First-principles data

NaCl-type YAs by rev-vdW-DF2 => V/N 25 Å³ per atom; vs experiment: volume = 24.21 Å³/atom (diffraction)
VMo3N4 (P-3m1, #164) by DFT (PBE) => formation energy -0.6 eV atom⁻¹